DFT results

Calculations on a (11-20)-oriented surface of HfMoFe2Sb2 (#160) (4.2 Å film) with RPBE+U (remark: doubtful) yield a calculated bandgap energy of 0.00 eV.
Calculations on Ge2STe (Cm) with HSE06@PBE yield a calculated bandgap energy of 1.06 eV.
With DFT (PBE), we obtain for a (001)-oriented surface of orthorhombic CsAgCl2 (8.7 Å film) a calculated bandgap energy of 2.71 eV. As measured, bulk CsAgCl2 (Cmcm) has a band gap of 4.17 eV (powder, UV-vis absorption).
With DFT (PBEsol), we obtain for the (010) surface of HfZrO4 (Pmmn) (3.6 Å film) a calculated bandgap energy of 3.62 eV.
With HSEsol, we obtain for a (100)-oriented surface of Ga3PAsSb (#44) (10.1 Å film) a calculated bandgap energy of 1.06 eV.
Calculations on a (110)-oriented surface of c-BN (11.5 Å film) with HSE06@PBE yield a calculated bandgap energy of 3.95 eV. As measured, bulk BN (cubic, F-43m) has a band gap of 6.1 eV.
With HSE06@PBE, we obtain for Y3TlZnAsP3 (#160) a calculated bandgap energy of 1.39 eV.
Calculations on a (100)-oriented surface of RhCo (#59) (5.2 Å film) with DFT-LDA yield a calculated bandgap energy of 0.00 eV.
With DFT (PBE), we obtain for a (100)-oriented surface of AgCuAu2Sn2 (#71) (8.1 Å film) a calculated bandgap energy of 0.00 eV.
Calculations on a (100)-oriented surface of Ba2ZrS4 (#139) (12.3 Å film) with DFT-LDA yield a calculated bandgap energy of 0.78 eV.
With HSE06@PBE, we obtain for ZnGe2O5 (#63) a calculated bandgap energy of 2.95 eV.
With DFT (PBEsol), we obtain for a (0001)-oriented surface of Ni2Ga3 (#164) (14.8 Å film) a calculated bandgap energy of 0.00 eV.